Computed values

With r²SCAN+D3(BJ)-ATM+SOC, we obtain for IrPS<sub>3</sub>Se in C2/m (remark: doubtful) an electron effective mass of 0.87 electron masses.
Calculations on the (11-20) surface of BaIrIn2 in R3m (9.3 Å film) with hybrid DFT (HSE06) (remark: doubtful: it includes the strain energy of another functional's geometry) yield a surface energy of 0.74 J/m².
With hybrid DFT (HSE06), we obtain for a neutral Si interstitial in Sc2FeSiSn in C2/m (30-atom cell, from the pure elements) (remark: doubtful: it includes the strain energy of another functional's geometry) a formation energy of 1.71 eV.
Calculations on OsBiSe in P2<sub>1</sub>/c with LAK yield a computed smallest direct gap of 1.072 eV.
With DFT (r2SCAN), we obtain for the (111) face of L12 MgPt<sub>3</sub> (9.0 Å thin film) a surface energy of 1.63 J/m².
With MVS, we obtain for a two-dimensional crystal of CoTeBr in Pmmn (2L) a magnetic moment of 0.06 μB per atom.
With DFT (r2SCAN), we obtain for Rb<sub>2</sub>Al<sub>2</sub>Se<sub>3</sub>S in Pm a volume of 34.4 Å³ per atom.
Calculations on a P<sub>S</sub> center (next to 1 Mo and 2 Ti) in TiMo<sub>3</sub>S<sub>2</sub>Se<sub>6</sub> in Cm (site fraction 1/4) with rVV10 yield a density of states within about 0.4 eV of the Fermi level of 0.393 states/eV per atom.
With hybrid DFT (HSE06), we obtain for La2Ni2O5 in P42/m a volume of 13.1 Å³ per atom.
With DFT (r2SCAN), we obtain for Ba2CaMg3 in P4/mmm a density of states within about 0.4 eV of the Fermi level of 0.905 states/eV per atom.
Calculations on a neutral Si interstitial in SrNiSi2 in R3m (32-atom cell) with DFT (r2SCAN) yield a largest shift of a host atom of 0.513 Å.
With MACE-MPA-0 (machine-learned potential), we obtain for a neutral Va<sub>Ga</sub> center in MnPd<sub>2</sub>Ga in P4/mmm (32-atom cell, μ<sub>i</sub> = μ<sub>i</sub>(pure element)) a formation energy of 1.73 eV.
Experiment gives HoNa3Cl6 (P21/c) a = 6.868 Å (293 K, diffraction, on the paper's own axes). Calculations on HoNa3Cl6 in P21/c with DFT (PBEsol) yield a lattice constant a of 6.765 Å, a lattice constant b of 7.238 Å, a lattice constant c of 12.01 Å, a density of 3.012 g/cm³, a mean distance to the nearest neighbour of 2.655 Å and a β of the conventional cell of 123.1 °.
Calculations on a Se<sub>Br</sub> center (site 2 of 2) in Rb<sub>2</sub>TaF<sub>2</sub>Br<sub>4</sub> in C2/m (site fraction 1/16) with DFT (r2SCAN) yield a lattice constant a of 9.582 Å, a lattice constant b of 10.51 Å, a lattice constant c of 7.037 Å, a mean distance from the doped site to its nearest neighbour of 2.348 Å and a change in volume per atom of 0.205 %.
With rVV10, we obtain for a two-dimensional crystal of ZrMoTe<sub>4</sub> in Cm (number of layers: 1) (remark: doubtful: the average over energy may be far from the value at the Fermi level itself, and can even change the other way) a density of states within about 0.2 eV of the Fermi level of 0.781 states/eV per atom.
With DFT (r2SCAN), we obtain for TaNb<sub>2</sub>VN<sub>4</sub> in P-6m2 a lattice constant a of 2.904 Å and a lattice constant c of 11.28 Å.
With DFT (r2SCAN), we obtain for CaTa<sub>2</sub>NbO<sub>8</sub> in Cm a volume of 14.4 Å³ per atom.
Calculations on MgLaSn in P4/nmm with DFT (PBEsol) yield a density of states within about 0.4 eV of the Fermi level of 0.732 states/eV per atom.
Calculations on an Al<sub>Mg</sub> center (next to 4 Ag and 2 Mg) in Sr<sub>2</sub>Mg<sub>3</sub>Ag<sub>2</sub> in C2/m (site fraction 1/12) with DFT (r2SCAN) yield a density of states within about 0.4 eV of the Fermi level of 0.517 states/eV per atom.
With hybrid DFT (HSE06), we obtain for a neutral C<sub>i</sub> center in CaPtSn in P31m (periodic cell with 27 atoms) a density of states within about 0.4 eV of the Fermi level of 0.362 states/eV per atom.
With r²SCAN+rVV10, we obtain for the (010) surface of Ga3BNAs3 in Cm (3.7 Å film) an electron affinity of 3.49 eV.
Calculations on the (110) surface of WPd3Cu2 in P4/mmm (5.9 Å film) with GAM yield a density of states within about 0.2 eV of the Fermi level of 0.620 states/eV per atom.
With r²SCAN+SOC, we obtain for La<sub>3</sub>Au<sub>3</sub>Zn<sub>8</sub> in P-1 a density of states within about 0.4 eV of the Fermi level of 0.480 states/eV per atom.
Calculations on SnCo<sub>3</sub>Ge<sub>2</sub> in P6/mmm with hybrid DFT (HSE06) yield a density of states within about 0.4 eV of the Fermi level of 0.246 states/eV per atom.